When Fe (iron) [Fm-3m] is calculated with MACE-MPA-0 (machine-learned potential), the cell volume per atom is 10.3 Å3/atom. In the lab, it shows a volume of 11.58 Å³/atom (diffraction). We ran PET-MAD-S 1.6 (machine-learned potential) on the (001) surface of Mo [Im-3m] (7.9 Å film) and found that its surface energy per unit area is 3.42 J m-2. When Mo (bcc, Im-3m) is measured, the mean surface energy is 2.2 J/m². We ran MS2 on InGaAlAs3(11-20) surface [P3m1] (8.2 Å film) and found that its ionization potential is 5.30 eV. When a sheet of SnSeTe [P3m1] (4 layers) is calculated with LDA, the electronic DOS in a window of about ±0.2 eV centered on the Fermi energy is 0.442 states/eV per atom. When NiFe(11-20) surface [R-3m] (7.4 Å film) is calculated with PBEsol, the mean NN distance is 2.392 Å, the z_max − z_min of the slab's atomic positions is 6.123 Å and the shortest nearest-neighbor distance is 2.373 Å. When a Ga-on-Sn substitution in Zr2CSn MAX phase (25% Ga) is calculated with PBEsol, the electronic DOS in a window of about ±0.4 eV centered on the Fermi energy is 0.347 states/eV per atom. We ran AM05 on Ru2Ni [P-3m1] (remark: without LO-TO splitting) and found that its maximum zone-center phonon frequency (no LO-TO splitting) is 254 1/cm. We ran r2SCAN+rVV10 on a sheet of GeSb2Se2Te2 [R3m] (1 layer) (remark: doubtful) and found that its EA is 4.89 eV. We ran PBE on a (11-20) slab of PtAs2 (platinum diarsenide) [P-3m1] (9.0 Å film) and found that its calculated energy band gap is 0.00 eV. In experiments on bulk PtAs2 (Pa-3), the band gap is 0.5 eV (polycrystal, thermal gap, approximate, sintered sample, resistivity vs temperature). When a Ru-on-Ga substitution (site 1 of 4) in InGa2AlAs4 [R3m] (1 in 12) is calculated with PBEsol (remark: doubtful: it relaxed to a cell whose proportions differ from the given one's by over 8%), the substitution energy E_sub is 2.26 eV. When CaMoO4 (calcium molybdate) [I41/amd] is calculated with r2SCAN, the cell volume per atom is 15.0 Å3/atom. When CaMoO4 (I41/a) is measured, the volume is 12.99 Å³/atom (298 K, diffraction). We ran PBEsol on CoCu(11-20) surface [P-6m2] (7.4 Å film) and found that its electronic DOS in a window of about ±0.2 eV centered on the Fermi energy is 1.120 states/eV per atom, its spin polarisation in the vicinity of the Fermi level is -72.69 % and its largest atomic spin magnetic moment is 1.782 μB. When a sheet of In3Ga3Se2Te4 [Cm] (2 layers) is calculated with LDA (remark: doubtful), the ionization potential is 5.21 eV. We ran r2SCAN on YTaMo2W2 [Imm2] (remark: doubtful: it includes the strain energy of another functional's geometry) and found that its formation energy from the elements is 0.11 eV/atom. When MgCd2ZnTe4(010) surface [Cm] (11.5 Å film) is calculated with MS2, the ionization potential is 5.55 eV. When an O-on-N substitution in Sr2NI (strontium nitride iodide) [R-3m] (1 in 7) is calculated with PBEsol, the cell parameter a is 3.955 Å, the cell parameter along the c axis is 22.94 Å, the average distance from the dopant site to its 6 nearest neighbors is 2.667 Å and the volume change per atom is -1.008 %. We ran PBE on a Ga-on-Si substitution in E-phase TiNiSi (25% Ga) and found that its electronic DOS in a window of about ±0.4 eV centered on the Fermi energy is 0.631 states/eV per atom. When InAl4P3As2 [R3m] is calculated with PET-OMat-S (machine-learned potential), the single-crystal elastic constant C44 is 35.07 GPa, the isotropic Poisson ratio (VRH) is 0.263, the Vickers hardness (empirical model) is 5.999 GPa, the polycrystalline longitudinal sound velocity is 6.056 km/s, the polycrystalline transverse sound velocity is 3.435 km/s and the ΘD (elastic) is 400.1 K. When A15 Nb3Ge [Pm-3n] is calculated with PBEsol, the cell parameter a is 5.103 Å. As measured, it has a = 5.168 Å (cubic, X-ray diffraction). We ran revPBE on Sn2SiGeO8 [P1] and found that its formation energy from the elements is -1.63 eV/atom. When TiVSi4(110) surface [F222] (6.1 Å film) is calculated with PBE, the vacuum work function is 4.19 eV. We ran PBEsol on RhNiAs(100) surface [P4/nmm] (8.9 Å film) and found that its vacuum work function is 4.96 eV. When SnGe5(110) surface [C2/m] (7.9 Å film, hydrogen-capped) is calculated with HSEsol, the EA is 3.33 eV. When a (11-20) slab of CuInO2 (copper indium oxide) [P3m1] (6.9 Å film) is calculated with MACE-MPA-0 (machine-learned potential), the surface energy per unit area is 0.54 J m-2.